Simulation summary

r2SCAN+rVV10 gives $\mathrm{Cl_{Se}}$ in Zr$_2$As$_3$Se in #99 (1-in-4 replacement) a mean density of states in a window of roughly ±0.4 eV centred on E$_F$ of 0.247 states/eV per atom.

Measurements on undoped HfS2 (P-3m1) find a band gap of 1.7 eV. LDA gives $\mathrm{Cl_{S}}$ in 1T-hafnium disulfide (1-in-18 replacement) a theoretical largest spacing between adjacent energy levels near the Fermi level of 1.000 eV and a theoretical ε(lowest unoccupied) − ε(highest occupied) of 0.000 eV.

PBE gives a neutral Cd-on-Hg antisite in Cs4HgCdTe2 in R-3m (under -2% of biaxial strain in the (0001) plane ({111} on the underlying cubic axes), 32-atom cell) an average outward relaxation of the first-neighbor shell around the defect of 0.011 Å and a maximum host-atom displacement of 0.012 Å.

PBE predicts that $\mathrm{Bi_{S}}$ in ordered BeSe$_{0.75}$S$_{0.25}$ in #215 (1-in-4 replacement) has a length of lattice vector a of 5.164 Å, an average nearest-neighbor distance at the 4-coordinate dopant site of 2.456 Å and a per-atom volume change ΔV/V$_0$ of 3.494 %.

PBE gives ordered ZnS$_{0.5}$Se$_{0.5}$ in #115 (at a (001) biaxial strain of +3%) a length of lattice vector a of 4.073 Å and a unit-cell edge length c of 5.375 Å.

PBE predicts that the (10-10) surface plane of 2H-silicon carbide (5.4 Å slab, dangling bonds saturated with H) has a nucleus-to-nucleus film thickness excluding hydrogen atoms of 3.532 Å and a shortest distance between non-H atoms of 1.884 Å.

MACE-MPA-0 (machine-learned potential) gives the (110) surface of TlIn in Imma (5.6 Å film) a surface energy of 0.28 J/m2.

PBE gives NbPt2Al3 in Pmc21 a mean density of states in a window of roughly ±0.4 eV centred on E$_F$ of 0.463 states/eV per atom.

r2SCAN gives the (11-20) surface of ZnGeN2 in R3m (9.7 Å film) an electron affinity χ of 4.88 eV.

SCAN gives $\mathrm{V_{La}}^{0}$ in lanthanum manganese germanide (LaMn$_2$Ge$_2$) in #139 (25-atom supercell) a mean density of states in a window of roughly ±0.4 eV centred on E$_F$ of 0.670 states/eV per atom, a DOS spin polarization near E$_F$ of -15.51 %, a net spin magnetic moment per cell of 34.5 μB and a largest atomic spin magnetic moment of 3.529 μB.

PET-OMAD-S+D3(BJ) (machine-learned potential) gives the (010) surface plane of yttrium scandium indium nitride (YSc$_2$In$_2$N$_5$) in #44 (7.0 Å thick) a surface energy of 1.55 J/m2.

PBE+D3(BJ) gives an isolated sheet of ordered Hf$_{0.8}$Ti$_{0.2}$S$_2$ in #12 (2L) an ionisation energy of 6.18 eV.

In the lab, TiSe2 (P-3m1) shows a = 3.537, c = 6 Å (C6 (CdI2 type), 298 K) and a density of 5.26 g/cm³ (hexagonal). PBE+D3(BJ) gives 1T-TiSe2 in P-3m1 a length of lattice vector a of 3.481 Å, a unit-cell edge length c of 5.857 Å, a crystal density of 5.559 g/cm³, a ⟨d$_{NN}$⟩ of 2.541 Å and a mean layer spacing of 5.857 Å.

r2SCAN predicts that $\mathrm{Ti_{Mo}}^{0}$ in titanium molybdenum nitride (TiMoN) in #156 (27-atom supercell) has a mean density of states in a window of roughly ±0.4 eV centred on E$_F$ of 0.450 states/eV per atom.

PBE+D3(BJ) predicts that $\mathrm{Si_{Al}}$ in magnesium indium aluminum oxide (MgInAlO$_4$) in #160 (1-in-4 replacement) has a theoretical largest spacing between adjacent energy levels near the Fermi level of 2.495 eV and a theoretical ε(lowest unoccupied) − ε(highest occupied) of 0.000 eV.

HSE06 predicts that HfZr3O8 in P-42m has a theoretical largest spacing between adjacent energy levels near the Fermi level of 5.783 eV and a theoretical ε(lowest unoccupied) − ε(highest occupied) of 5.783 eV.